DFT results

monoclinic ordered Hf0.5Zr0.5S2 (C2/m); rev-vdW-DF2; calculated smallest valence-to-conduction band gap at the same k-point 0.793 eV
rutile SnO2 (P42/mnm), (001) surface, 9.6 Å film; PBEsol; conduction band minimum below the vacuum level 6.0 eV; vs measured: SnO2 (P42/mnm): electron affinity 4.8 eV
MgZnBr4 (C2/m), sheet, 3 layers; HSE06@PBE; conduction band minimum below the vacuum level 3.3 eV
hexagonal NiPt (11-20) (P-6m2), 6.8 Å thick film; vdW-DF-cx; electronic DOS in a window of about ±0.2 eV centered on the Fermi energy 1.727 states/eV per atom; spin polarisation near the Fermi level -56.40 %; largest on-site spin moment 0.833 μ_B
anatase hafnium oxide; HSE06; calculated energy band gap 6.1 eV; vs measured: HfO2 (phase not stated): band gap 5.6 eV
monoclinic Hf3S3SeTe2 (C2/m); LDA; electronic DOS in a window of about ±0.4 eV centered on the Fermi energy 0.233 states/eV per atom
tungsten (W), hafnium at a substitutional site, site fraction 1/32; r2SCAN; energy of substitution -0.1 eV
rhombohedral ordered Ta0.5Nb0.5C (R-3m); MACE-MPA-0 (machine-learned potential); average volume per atom 11 Å^3/atom
C49 titanium disilicide, (010) biaxial strain, ε∥ = +1.5%; PBE; lattice parameter a 3.600 Å; unit-cell edge length b 13.43 Å; c lattice constant 3.632 Å; vs measured: TiSi2 (Cmcm): a = 3.55, b = 13.49, c = 3.55 Å (film, X-ray diffraction, on the paper's own axes)
epsilon-Au3In (100), 9.4 Å thick film; r2SCAN; calculated energy band gap 0.0 eV
W3MoS4Te4 (P3m1), neutral S-on-W antisite (site 2 of 3), 36-atom cell; LDA (remark: doubtful); net spin magnetization integrated over the cell 0.001 μ_B
monoclinic Ge6PbSnTe8 (Cm); PET-OMat-S (machine-learned potential); B0 31 GPa